* CuNiLaSi₂ (P4/nmm): DFT-PBEsol volume per atom 16.1 Å^3/atom
* Pb₅InCu₄Ti₆ (Amm2): DFT-PBEsol volume per atom 18.1 Å^3/atom
* Pt₃CoFe₂ (P2/m): DFT-r2SCAN volume per atom 13.8 Å^3/atom
* ZnCa₃PS₂Cl (Immm): DFT-PBEsol volume per atom 21.6 Å^3/atom
* AgAu₅Pd₆ (P2/m): DFT-PBEsol volume per atom 15.7 Å^3/atom
* CaF₂ (Fm-3m): DFT-PBEsol volume per atom 13.3 Å^3/atom; vs measured: volume 13.59 Å³/atom (diffraction)
* Al₃ScN₄ (P-43m): DFT (LDA) volume per atom 11.1 Å^3/atom
* RhBiO₃ (Pnma): MACE-MPA-0 (machine-learned potential) volume per atom 12.7 Å^3/atom
* Cu₈Fe (I4/mmm): DFT-r2SCAN (remark: not the ground state) volume per atom 11.6 Å^3/atom
* Ga₂Sc₂La (I4/mmm): r2SCAN+SOC volume per atom 24.2 Å^3/atom
* ZnO₂ (Pa-3): DFT-PBEsol volume per atom 9.7 Å^3/atom
* Ni₂RuW (I-4m2): DFT-r2SCAN volume per atom 12.6 Å^3/atom
* AlCsTe₂ (I4/mcm): DFT-PBEsol volume per atom 35.7 Å^3/atom
* BaSrCu6O8 (Immm): DFT-PBEsol (remark: doubtful) volume per atom 13.9 Å^3/atom
* Y2Ag2SeSTe2 (Cm): DFT-PBEsol volume per atom 25.4 Å^3/atom
* alpha-V2O5 (Pmmn): DFT-HSE06 (remark: doubtful: it relaxed to a cell whose proportions differ from the given one's by over 8%) volume per atom 13.8 Å^3/atom; vs measured: volume 12.80 Å³/atom (292 K, diffraction)
* Ni₅Fe (P2/m): MACE-MPA-0 (machine-learned potential) volume per atom 11.1 Å^3/atom
* Ca₂SiO₄ (C2/c): SevenNet-l3i5 (machine-learned potential) volume per atom 14.0 Å^3/atom; vs measured: Ca2SiO4 (P21/c): volume 12.32 Å³/atom (diffraction)
* InPd₂Gd₂ (P4/mbm): DFT-r2SCAN volume per atom 22.4 Å^3/atom
* YK₂O₆I (Fm-3m): r2SCAN+D3(BJ) volume per atom 13.8 Å^3/atom
* half-Heusler SnIrMn: r2SCAN+rVV10 volume per atom 19.2 Å^3/atom; vs measured: volume 19.69 Å³/atom (diffraction)
* FeCo4 (R-3m): MEAM (force field) volume per atom 11.2 Å^3/atom
* SnNb₂Ca₂Ge (Cmcm): DFT-PBEsol volume per atom 22.7 Å^3/atom
* In₂Co₂Y₃La (Cm): DFT-PBEsol volume per atom 23.5 Å^3/atom